## chalcopyrite lithium indium telluride
rVV10 results
atomic volume: 34.2 Å³ per atom

## C15 LuRh₂
BEEF-vdW results
atomic volume: 17.7 Å³ per atom
experiment: volume = 16.58 Å³/atom (diffraction)

## Na2In2SiS6 (Cc)
PBE results
atomic volume: 26.2 Å³ per atom
experiment: volume = 24.43 Å³/atom (293 K, diffraction)

## molybdenum pentafluoride (C2/m)
BEEF-vdW results
total magnetic moment per atom: 0.00 μ_B/atom

## C15 Fe₂Gd (Fd3̄m)
HSEsol results
total magnetic moment per atom: 1.06 μ_B/atom
experiment: net moment = 1.31 μB/atom (at 5 K, by SQUID magnetometry, on a polycrystal)

## manganese iodide (P3̄m1)
r2SCAN+rVV10 results
spin moment per Mn atom: 4.54 μB
experiment: ordered moment = 4.6 μB (CdI2 type, for Mn, helimagnetic phase)

## cobalt gallate (Imma)
B3LYP results
remark: in its own antiferromagnetic order
total magnetic moment per atom: 0.00 μ_B/atom

## titanium aluminum carbide 312 MAX phase
r2SCANh results
modulus of elasticity in shear (isotropic): 146 GPa
isotropic Young's modulus: 343 GPa
isotropic transverse contraction ratio: 0.175
C11: 400 GPa
C12: 81.5 GPa
C13: 73.0 GPa
experiment: shear modulus = 124 GPa (295 K, pulse-echo ultrasound), Young's modulus = 297 GPa, Poisson's ratio = 0.2 (295 K, pulse-echo ultrasound)

## skutterudite CeP₁₂Ru₄
LAK results
a-axis length: 8.116 Å
experiment: a = 8.038 Å (X-ray diffraction)

## matlockite-type barium chloride fluoride
vdW-DF-cx results
bulk elastic modulus: 47 GPa
experiment: bulk modulus = 45 GPa (powder, high-pressure X-ray diffraction)

## MnP-type palladium monogermanide (Pnma)
B3LYP results
a-axis length: 5.897 Å
b-axis length: 3.649 Å
c: 6.341 Å
experiment: a = 5.782, b = 3.481, c = 6.259 Å (on the paper's own axes)

## 1T-hafnium ditelluride
revPBE results
remark: it relaxed far from the starting structure
formation enthalpy: -0.86 eV/atom